hexagonal BaPdO3 (No. 194) was studied in r²SCAN, where its theoretical bandgap energy equals 1.7 eV.

Within r²SCAN, rhombohedral ScAgS2 (No. 166) is found to have a directional harmonic mean hole mass ⟨1/m_h*⟩⁻¹ of 0.474 m_e.

Within PBEsol, orthorhombic CsBeCl3 (No. 36) is found to have a mean electronic dielectric constant ε_∞ of 2.621 and a direction-averaged n(0) of 1.619.

trigonal Pb2SnSTe2 (No. 156) ((0001)-plane biaxial strain: +1.6%, cell clamped out of plane) was studied in r²SCAN, where its E(ε) − E(0) equals 4.582 meV/atom and its mean in-plane stress σ_∥ (positive = tensile) equals 1.408 GPa.

tetragonal Ba2HFBr2 (No. 115) was studied in r²SCAN, where its minimum optical phonon frequency ω_min at the Γ point (imaginary modes negative) equals 74.12 cm-1, its mean electronic dielectric constant ε_∞ equals 3.373, its direction-averaged n(0) equals 1.837 and its double refraction (n_e − n_o) equals -0.008.

Within r²SCAN, tetragonal BaTiRuAs2 (No. 119) is found to have a V/N of 22 A^3/atom.

Within HISS, Ba2Sn3O8 (C2/m) (+1.5% biaxial strain in the (001) plane) is found to have a minimum optical phonon frequency ω_min at the Γ point (imaginary modes negative) of 101.0 cm-1.

monoclinic YAlTe2 (No. 6) was studied in r²SCAN (remark: doubtful: the gap is so narrow that the bands may be crossed or inverted), where its theoretical lowest direct bandgap equals 0.198 eV.

Within r2SCAN+D3(BJ)-ATM, orthorhombic Ca2Al3 (No. 71) is found to have a density of electronic states g(E) within roughly 0.2 eV on either side of the Fermi level of 0.537 states/eV per atom, an intraband plasma frequency ω_p (isotropic average) of 4.904 eV and a directionally averaged resistivity–mean free path product of 14.92 10⁻¹⁶ Ω m².

Within r2SCAN+SOC, monoclinic Al2In2PAsSb2 (No. 8) (-0.5% [100] uniaxial strain) is found to have a V/N of 28 A^3/atom.

Within PBEsol+D3(BJ), tetragonal Hg3SSe2 (No. 119) is found to have a V/N of 27 A^3/atom.

hexagonal AlSe (No. 194) was studied in LDA, where its density of electronic states g(E) within roughly 0.2 eV on either side of the Fermi level equals 0.330 states/eV per atom and its Fermi-surface average of v_F equals 7.279 10⁵ m/s.

Within SevenNet-0 (machine-learned potential), Na2SnCl4F2 (C2/m) is found to have a V/N of 23 A^3/atom.

Within PBEsol, alpha-Mg2C3 (remark: without LO-TO splitting) is found to have a highest-frequency Γ mode without LO–TO splitting of 1744 cm-1.

cubic Ca2VO4 (No. 227) was studied in r²SCAN, where its total magnetic moment per atom equals 0.1 μB/atom.

Within r²SCAN, orthorhombic Ti4Pt4Ge3Si (No. 38) is found to have a directional harmonic mean hole mass ⟨1/m_h*⟩⁻¹ of 0.632 m_e.

HfZrMoN3 (P63mc) was studied in r²SCAN (remark: doubtful), where its electrical resistivity at 300 K equals 168 μΩ-cm.

Mg2Co3Ga (R-3m) was studied in HSE06 (remark: doubtful), where its V/N equals 15 A^3/atom.

monoclinic SnGeSi (No. 12) (ε_biax = -0.8% in the (100) plane) was studied in LDA, where its E(ε) − E(0) equals 1.509 meV/atom and its mean in-plane stress σ_∥ (positive = tensile) equals -1.246 GPa.

B2 PdAl (+2.25% shear deformation between [110] and [001]) was studied in r²SCAN, where its theoretical bandgap energy equals 0.0 eV.

tetragonal BaRhGe3 (No. 107) was studied in r²SCAN, where its phonon-limited basal-plane resistivity at 300 K equals 30.27 μΩ-cm, its ρ_ph(300 K) along c equals 25.10 μΩ-cm, its electron-phonon coupling strength λ equals 0.415 and its electron mean free path λ (300 K) equals 8.177 nm.

rhombohedral Cd2HfSnO6 (No. 146) was studied in MACE-MPA-0 (machine-learned potential), where its polycrystalline shear modulus in the Voigt-Reuss-Hill approximation equals 73.37 GPa, its polycrystalline Young's modulus (Hill) equals 191.2 GPa, its maximum phonon frequency at Γ (simulation cell) equals 703.6 cm-1, its mixing energy relative to CdSnO3 and CdHfO3 in the R3c structure equals 1.314 meV/atom, its ν_H equals 0.303 and its longitudinal sound velocity v_l (polycrystalline) equals 5.718 km s⁻¹.

Within r2SCAN+D4, CsAlS2 (C2/c) is found to have a m_e* of 0.34 m_e.

Within HISS, orthorhombic Ti5AlMo3Ni3 (No. 35) is found to have a theoretical bandgap energy of 0.0 eV.

Within HSE06, cubic ZrAuCu4 (No. 216) (ε_biax = -0.8% in the (111) plane) is found to have a V/N of 14 A^3/atom.

Within PBEsol, orthorhombic Sr2Cu2In (No. 71) is found to have an enthalpy of formation of -0.2 eV atom⁻¹.

Within PBEsol, trigonal InGaMo2O8 (No. 164) is found to have a theoretical lowest direct bandgap of 3.197 eV.

tetragonal Zr3RuZn2 (No. 123) was studied in HSE06, where its theoretical bandgap energy equals 0.0 eV.

tetragonal Cu2ZnBr4 (No. 111) (at 4.5 GPa) was studied in HSE06, where its unit-cell parameter a equals 5.473 angstrom, its c equals 5.382 angstrom, its mass per unit volume equals 5.275 g/cm^3, its average nearest-neighbor distance ⟨d_NN⟩ equals 2.401 angstrom, its min. Br–1NN distance equals 2.396 angstrom and its largest Br–ligand distance in the first coordination shell equals 2.411 angstrom.

Within vdW-DF-cx, cubic ZrNb3 (No. 225) is found to have a V/N of 19 A^3/atom.

Within LDA, WC-type MoN (P-6m2) is found to have a V/N of 10 A^3/atom. In experiments on MoN (P63mc), the volume is 10.01 Å³/atom (diffraction).

tetragonal Ni5GeSn (No. 123) was studied in PET-OMat-S (machine-learned potential), where its V/N equals 13 A^3/atom.